crystal & symmetry & case & theory & remark & result & measured \\
\hline
HgTiN2 & P3m1 & - & DFT-PBE & - & effective mass of electrons 0.45 m_e & - \\
wurtzite CdS & P63mc & aluminum substituting for cadmium (AlCd), (0001)-oriented, in-plane biaxial strain of -0.8%, 1 of 18 sites doped & DFT-PBE & - & calculated maximum bandgap in the neighbourhood of the Fermi energy 1.108 eV; calculated ε(lowest unoccupied) − ε(highest occupied) 0.000 eV & undoped CdS (greenockite, P63mc): band gap 2.4 eV \\
TiMoC & I-4m2 & - & DFT (LDA) & - & D(E) averaged from about 0.2 eV below to about 0.2 eV above E_F 0.599 states/eV per atom & - \\
wurtzite CdTe & P63mc & - & DFT (LDA) & - & calculated maximum bandgap in the neighbourhood of the Fermi energy 0.438 eV; calculated ε(lowest unoccupied) − ε(highest occupied) 0.438 eV & CdTe (P63mc): band gap 1.47 eV (film, UV-Vis absorption) \\
Ga2NAs(11-20) & R3m & film thickness 7.3 Å & DFT-PBE & - & IP 4.9 eV & - \\
Ga2AlSbAs2 & Cm & - & PET-OMAD-S (machine-learned potential) & - & average volume per atom 25 Å³/atom & - \\
PbGe7 & P3m1 & neutral F interstitial, 32-atom cell, Ge-rich & DFT (LDA) & doubtful: it includes the strain energy of another functional's geometry & defect formation enthalpy ΔH_f -2.6 eV & - \\
W2Si3C5 & R3m & In substituting for Si (site 2 of 3), 1 in 12 & optB86b-vdW & - & D(E) averaged from about 0.4 eV below to about 0.4 eV above E_F 0.302 states/eV per atom & - \\
MnFe2Co(110) & P4mm & film thickness 7.9 Å & DFT-r2SCAN & doubtful & WF 4.8 eV & - \\
Sc3Sb3SeS2Te6 & - & two-dimensional crystal & RPBE & doubtful & electron affinity (EA) 3.2 eV & - \\
Ti5SiN8 & I-4 & neutral titanium vacancy (VTi) (site 1 of 2), 28-atom host supercell & DFT-PBE & doubtful: the moment doesn't fit the electron count, so bands are partly filled on this k-mesh & total spin magnetic moment of the cell 3.452 Bohr magnetons; largest atomic spin magnetic moment 0.240 Bohr magnetons & - \\
ordered In0.4Ga0.2Al0.4P(11-20) & R3m & film thickness 4.0 Å & DFT-PBEsol & - & calculated minimum direct band gap 2.075 eV & - \\
ordered Sn0.0625Si0.4375Ge0.5 & Pm & - & HSE06@PBE & - & calculated maximum bandgap in the neighbourhood of the Fermi energy 0.808 eV; calculated ε(lowest unoccupied) − ε(highest occupied) 0.808 eV & - \\
B2 MgSc(110) & Pm-3m & film thickness 10.1 Å & r2SCAN+rVV10 & - & WF 3.9 eV & - \\
Co3Ge2(11-20) & P-6m2 & film thickness 7.8 Å & DFT-PBEsol & - & WF 4.9 eV & - \\
GeSb2Se2Te2 & Cm & two-dimensional crystal, 1 monolayer & rVV10 & doubtful & electron affinity (EA) 5.7 eV & - \\
Cu & - & (111) film, about 8 Å thick, with Fe for the outermost Cu & DFT-PBEsol & - & D(E) averaged from about 0.2 eV below to about 0.2 eV above E_F 1.006 states/eV per atom; spin polarization P close to the Fermi level -56.28 %; largest atomic spin magnetic moment 2.539 Bohr magnetons & - \\
YTh & P4/mmm & - & DFT-r2SCAN & - & D(E) averaged from about 0.4 eV below to about 0.4 eV above E_F 1.318 states/eV per atom; Young's modulus E in the Hill approximation 74.21 GPa & - \\
ordered ZrNCl0.5Br0.5 & R3m & - & PBE+D3(BJ) & - & calculated bandgap 1.6 eV & - \\
YCuAs2 & P4/nmm & tin substituting for arsenic (SnAs) (4-fold site), 1/16 substitution & DFT-PBEsol & - & D(E) averaged from about 0.4 eV below to about 0.4 eV above E_F 0.292 states/eV per atom & - \\
ordered AlP0.5As0.5(11-20) & R3m & film thickness 3.9 Å & DFT (LDA) & doubtful: it includes the strain energy of another functional's geometry & surface formation energy 0.8 J/m² & - \\
ordered In0.25Al0.75N(010) & Cm & film thickness 6.4 Å & PET-OMAD-S (machine-learned potential) & - & surface formation energy 1.9 J/m² & - \\
Cu3SbSe4 & I-42m & S substituting for Se, 1 in 16 & DFT-PBE & - & lattice parameter a 5.709 angstrom; lattice parameter c 11.38 angstrom; mean dopant-site bond length (CN = 4) 2.353 angstrom; volumetric strain based on volume per atom -0.963 % & - \\
ordered Ga0.8Al0.2P0.2As0.8(010) & Cm & film thickness 7.9 Å & DFT-r2SCAN & - & electron affinity (EA) 4.0 eV & - \\
Ta2Si & I4/mcm & neutral H interstitial, 24-atom cell & DFT-PBEsol & - & displacement d_max of the most displaced host atom 0.048 angstrom & - \\
SrScSn2Si2 & Amm2 & - & DFT-PBEsol & - & lattice parameter a 6.371 angstrom; unit-cell parameter b 4.206 angstrom; lattice parameter c 10.18 angstrom; density ρ 5.188 g/cm^3; avg. NN distance r_NN 2.876 angstrom; minimum interatomic distance 2.843 angstrom & - \\
AlN & Fm-3m & carbon substituting for nitrogen (CN), x_C = 6.25% & PBE0+D3(BJ)-ATM & doubtful & total spin magnetic moment of the cell 1 Bohr magnetons & - \\
Mg2ZnO3 & Immm & (001) surface, 18.1 Å film & HSE06@PBE & - & electron affinity (EA) 2.7 eV & - \\
SnGeSiN4 & P21/m & - & DFT-r2SCAN & - & lattice parameter a 8.094 angstrom; unit-cell parameter b 3.119 angstrom; lattice parameter c 8.196 angstrom; density ρ 5.038 g/cm^3; avg. NN distance r_NN 1.801 angstrom; interaxial angle β in the conventional cell 118.7 degrees & - \\
baddeleyite TiO2 & - & hafnium substituting for titanium (HfTi), 1/8 substitution & PET-MAD-S 1.6 (machine-learned potential) & - & substitution energy E_sub -1.3 eV & - \\
NiAs-type CrTe(11-20) & - & film thickness 4.0 Å & DFT-PBEsol & doubtful & magnetic moment per atom 2.0 μ_B/atom & - \\
In2AlAs2Sb(010) & Imm2 & film thickness 8.6 Å & MS2 & - & IP 4.8 eV & - \\